Simulation summary

Compound, Space group, Method, Result, experimental value
SrAs2O6, P-31m, DFT (PBEsol), elastic stiffness constant C44 47.95 GPa; Voigt-Reuss-Hill Poisson ratio ν_VRH 0.281; polycrystalline longitudinal elastic wave velocity v_l 6.439 km/s; transverse wave speed c_T in a polycrystalline solid 3.556 km/s; elastic Debye temperature θ_D 507.3 K, -
TaNb2C3, P-3m1, PET-OMat-S (machine-learned potential), elastic stiffness constant C44 199.7 GPa; Voigt-Reuss-Hill Poisson ratio ν_VRH 0.263; polycrystalline longitudinal elastic wave velocity v_l 7.242 km/s; transverse wave speed c_T in a polycrystalline solid 4.105 km/s; elastic Debye temperature θ_D 604.3 K, -
SnSi3, P-4m2, DFT (PBEsol), elastic stiffness constant C44 55.77 GPa; Voigt-Reuss-Hill Poisson ratio ν_VRH 0.247; empirical Vickers hardness estimate 6.942 GPa; polycrystalline longitudinal elastic wave velocity v_l 6.144 km/s; transverse wave speed c_T in a polycrystalline solid 3.560 km/s; elastic Debye temperature θ_D 412.3 K, -
RhCuAl2, Fm-3m, DFT (r2SCAN), "elastic stiffness constant C44 109.1 GPa; Drude ħω_p (rms average over x, y and z) 7.478 eV; mean ρ_0 × λ over crystal directions 8.201 10⁻¹⁶ Ω m²; Voigt-Reuss-Hill Poisson ratio ν_VRH 0.344", -
InAuAgSb, P3m1, PET-OMat-S (machine-learned potential), elastic stiffness constant C44 24.56 GPa; Voigt-Reuss-Hill Poisson ratio ν_VRH 0.392, -
ordered In0.25Sc0.25Al0.5N, I-4, PET-MAD-S 1.6 (machine-learned potential), elastic stiffness constant C44 122.6 GPa; Voigt-Reuss-Hill Poisson ratio ν_VRH 0.298; polycrystalline longitudinal elastic wave velocity v_l 7.890 km/s; transverse wave speed c_T in a polycrystalline solid 4.234 km/s; elastic Debye temperature θ_D 605.9 K, -
B2 RuTi, -, PW91, "elastic stiffness constant C44 83.96 GPa; Drude ħω_p (rms average over x, y and z) 4.772 eV; mean ρ_0 × λ over crystal directions 15.13 10⁻¹⁶ Ω m²; Voigt-Reuss-Hill Poisson ratio ν_VRH 0.290; polycrystalline longitudinal elastic wave velocity v_l 6.514 km/s; transverse wave speed c_T in a polycrystalline solid 3.541 km/s", -
TiPtAl2, P3m1, PET-MAD-S 1.6 (machine-learned potential), elastic stiffness constant C44 54.93 GPa; Voigt-Reuss-Hill Poisson ratio ν_VRH 0.310; polycrystalline longitudinal elastic wave velocity v_l 5.031 km/s; transverse wave speed c_T in a polycrystalline solid 2.642 km/s; elastic Debye temperature θ_D 351.8 K, -
ZrSiC2, R3m, PET-MAD-S 1.6+D3(BJ) (machine-learned potential), elastic stiffness constant C44 26.64 GPa; Voigt-Reuss-Hill Poisson ratio ν_VRH 0.333; polycrystalline longitudinal elastic wave velocity v_l 7.301 km/s; transverse wave speed c_T in a polycrystalline solid 3.657 km/s; elastic Debye temperature θ_D 515.9 K, -
RuCuAl4, I422, SevenNet-l3i5 (machine-learned potential), elastic stiffness constant C44 30.11 GPa; Voigt-Reuss-Hill Poisson ratio ν_VRH 0.389; polycrystalline longitudinal elastic wave velocity v_l 5.373 km/s; transverse wave speed c_T in a polycrystalline solid 2.290 km/s; elastic Debye temperature θ_D 308.5 K, -
TiAgMoAl5, P4/mmm, PET-OMat-S (machine-learned potential), elastic stiffness constant C44 80.01 GPa; Voigt-Reuss-Hill Poisson ratio ν_VRH 0.268; polycrystalline longitudinal elastic wave velocity v_l 6.354 km/s; transverse wave speed c_T in a polycrystalline solid 3.575 km/s; elastic Debye temperature θ_D 472.2 K, -
calcite-type GaBO3, R-3c, PET-OMAD-S (machine-learned potential), elastic stiffness constant C44 74.69 GPa; Voigt-Reuss-Hill Poisson ratio ν_VRH 0.275; polycrystalline longitudinal elastic wave velocity v_l 8.241 km/s; transverse wave speed c_T in a polycrystalline solid 4.591 km/s; elastic Debye temperature θ_D 742.5 K, -
Cd2ZnS3, P3m1, PET-OMAD-S (machine-learned potential), elastic stiffness constant C44 17.75 GPa; Voigt-Reuss-Hill Poisson ratio ν_VRH 0.353; polycrystalline longitudinal elastic wave velocity v_l 4.414 km/s; transverse wave speed c_T in a polycrystalline solid 2.101 km/s; elastic Debye temperature θ_D 248.0 K, -
Pt, Fm-3m, DFT (PBEsol), "elastic stiffness constant C44 74.83 GPa; Drude ħω_p (rms average over x, y and z) 8.881 eV; mean ρ_0 × λ over crystal directions 3.454 10⁻¹⁶ Ω m²; Voigt-Reuss-Hill Poisson ratio ν_VRH 0.396; polycrystalline longitudinal elastic wave velocity v_l 4.171 km/s; transverse wave speed c_T in a polycrystalline solid 1.735 km/s", "C44 76.5 GPa (fcc), plasma energy 5.15 eV (Drude fit by eye to infrared optical constants), Poisson's ratio 0.39 (298 K, annealed), longitudinal speed of sound 4080 m/s (fcc, 293 K), transverse speed of sound 1730 m/s, or 1.73 km/s (293 K)"
lutecium, P63/mmc, PET-MAD-S 1.6 (machine-learned potential), elastic stiffness constant C44 20.13 GPa; Voigt-Reuss-Hill Poisson ratio ν_VRH 0.294; polycrystalline longitudinal elastic wave velocity v_l 2.583 km/s; transverse wave speed c_T in a polycrystalline solid 1.395 km/s; elastic Debye temperature θ_D 152.5 K, "C44 26.79 GPa (single crystal, ultrasonic), Poisson's ratio 0.261 (hcp), longitudinal speed of sound 2.765 km/s (293 K), transverse speed of sound 1.574 km/s (293 K), Debye temperature 183 K (calorimetric, limit T to 0 K)"
ZrPtGe, F-43m, DFT (PBEsol), elastic stiffness constant C44 78.69 GPa; Voigt-Reuss-Hill Poisson ratio ν_VRH 0.319; polycrystalline longitudinal elastic wave velocity v_l 4.858 km/s; transverse wave speed c_T in a polycrystalline solid 2.504 km/s; elastic Debye temperature θ_D 311.6 K, -
hexagonal chromium disilicide, -, PET-OMAD-S (machine-learned potential), elastic stiffness constant C44 128.9 GPa; Voigt-Reuss-Hill Poisson ratio ν_VRH 0.215; polycrystalline longitudinal elastic wave velocity v_l 8.700 km/s; transverse wave speed c_T in a polycrystalline solid 5.244 km/s; elastic Debye temperature θ_D 762.7 K, "C44 149.1 GPa (single crystal), Poisson's ratio 0.18, Debye temperature 793 K (single crystal, from elastic constants, from the single-crystal elastic constants of Nakamura)"
InAl2P2As, P3m1, GFN1-xTB (tight binding), elastic stiffness constant C44 26.29 GPa; Voigt-Reuss-Hill Poisson ratio ν_VRH 0.317; empirical Vickers hardness estimate 4.249 GPa; polycrystalline longitudinal elastic wave velocity v_l 5.339 km/s; transverse wave speed c_T in a polycrystalline solid 2.762 km/s; elastic Debye temperature θ_D 324.0 K, -
L12 TiRh3, -, DFT (PBEsol), elastic stiffness constant C44 190.0 GPa; Voigt-Reuss-Hill Poisson ratio ν_VRH 0.271; polycrystalline longitudinal elastic wave velocity v_l 6.445 km/s; transverse wave speed c_T in a polycrystalline solid 3.612 km/s; elastic Debye temperature θ_D 500.1 K, Debye temperature 526 K (calorimetric)
Lu2InN3, P-3m1, PET-MAD-S 1.6 (machine-learned potential), elastic stiffness constant C44 88.51 GPa; Voigt-Reuss-Hill Poisson ratio ν_VRH 0.239; polycrystalline longitudinal elastic wave velocity v_l 5.459 km/s; transverse wave speed c_T in a polycrystalline solid 3.198 km/s; elastic Debye temperature θ_D 449.8 K, -
B2 LaCd, -, DFT (PBEsol), elastic stiffness constant C44 36.23 GPa; Voigt-Reuss-Hill Poisson ratio ν_VRH 0.337, -
MgZn2SSe2, I-4m2, PET-OMat-S (machine-learned potential), elastic stiffness constant C44 29.86 GPa; Voigt-Reuss-Hill Poisson ratio ν_VRH 0.314; polycrystalline longitudinal elastic wave velocity v_l 4.614 km/s; transverse wave speed c_T in a polycrystalline solid 2.403 km/s; elastic Debye temperature θ_D 279.6 K, -
α-trimagnesium dibismuthide, P-3m1, DFT (PBEsol), elastic stiffness constant C44 15.18 GPa; Voigt-Reuss-Hill Poisson ratio ν_VRH 0.327; polycrystalline longitudinal elastic wave velocity v_l 3.212 km/s; transverse wave speed c_T in a polycrystalline solid 1.630 km/s; elastic Debye temperature θ_D 180.2 K, "longitudinal speed of sound 3.12 km/s (polycrystal, resonant ultrasound spectroscopy), transverse speed of sound 1.522 km/s (polycrystal, resonant ultrasound spectroscopy), Debye temperature 175 K (single crystal, calorimetric, T^3 term of low-temperature heat capacity)"
In2AlPAs2, I-4m2, SevenNet-0 (machine-learned potential), elastic stiffness constant C44 29.26 GPa; Voigt-Reuss-Hill Poisson ratio ν_VRH 0.308; empirical Vickers hardness estimate 3.843 GPa; polycrystalline longitudinal elastic wave velocity v_l 4.458 km/s; transverse wave speed c_T in a polycrystalline solid 2.349 km/s; elastic Debye temperature θ_D 263.1 K, -
Al2AsSb, P-4m2, PET-OMat-S (machine-learned potential), elastic stiffness constant C44 41.84 GPa; Voigt-Reuss-Hill Poisson ratio ν_VRH 0.260; empirical Vickers hardness estimate 4.946 GPa; polycrystalline longitudinal elastic wave velocity v_l 5.099 km/s; transverse wave speed c_T in a polycrystalline solid 2.902 km/s; elastic Debye temperature θ_D 321.1 K, -
Cu2InScO4, R-3m, PET-OMat-S+D3(BJ) (machine-learned potential), elastic stiffness constant C44 16.40 GPa; Voigt-Reuss-Hill Poisson ratio ν_VRH 0.367; polycrystalline longitudinal elastic wave velocity v_l 5.821 km/s; transverse wave speed c_T in a polycrystalline solid 2.664 km/s; elastic Debye temperature θ_D 377.1 K, -
ordered Nb0.5Ta0.5C, P4/nmm, PET-OMAD-S (machine-learned potential), elastic stiffness constant C44 106.5 GPa; Voigt-Reuss-Hill Poisson ratio ν_VRH 0.283; polycrystalline longitudinal elastic wave velocity v_l 6.576 km/s; transverse wave speed c_T in a polycrystalline solid 3.619 km/s; elastic Debye temperature θ_D 540.2 K, -
B2 AuZn, -, DFT (PBEsol), elastic stiffness constant C44 57.89 GPa; Voigt-Reuss-Hill Poisson ratio ν_VRH 0.425, "C44 66.6 GPa (single crystal, 0 K, resonant ultrasound spectroscopy)"
TiAg2Al, P4mm, PET-OMAD-S (machine-learned potential), elastic stiffness constant C44 65.14 GPa; Voigt-Reuss-Hill Poisson ratio ν_VRH 0.329; polycrystalline longitudinal elastic wave velocity v_l 4.760 km/s; transverse wave speed c_T in a polycrystalline solid 2.405 km/s; elastic Debye temperature θ_D 317.9 K, -
NiCu2Al3, P4/mmm, PET-OMAD-S (machine-learned potential), elastic stiffness constant C44 85.02 GPa; Voigt-Reuss-Hill Poisson ratio ν_VRH 0.379, -
Ti3NbCN3, P4mm, SevenNet-l3i5 (machine-learned potential), elastic stiffness constant C44 126.0 GPa; Voigt-Reuss-Hill Poisson ratio ν_VRH 0.285; polycrystalline longitudinal elastic wave velocity v_l 9.086 km/s; transverse wave speed c_T in a polycrystalline solid 4.983 km/s; elastic Debye temperature θ_D 764.2 K, -
potassium iodide, Pm-3m, DFT (PBEsol), elastic stiffness constant C44 4.12 GPa; Voigt-Reuss-Hill Poisson ratio ν_VRH 0.288; polycrystalline longitudinal elastic wave velocity v_l 2.587 km/s; transverse wave speed c_T in a polycrystalline solid 1.412 km/s; elastic Debye temperature θ_D 139.6 K, "KI (Fm-3m): Poisson's ratio 0.3, longitudinal speed of sound 2.623 km/s, Debye temperature 132 K (limit as T approaches 0 K); KI (rock salt, Fm-3m): transverse speed of sound 1.387 km/s (single crystal, 298 K, Hill average of single-crystal constants, ultrasonic pulse)"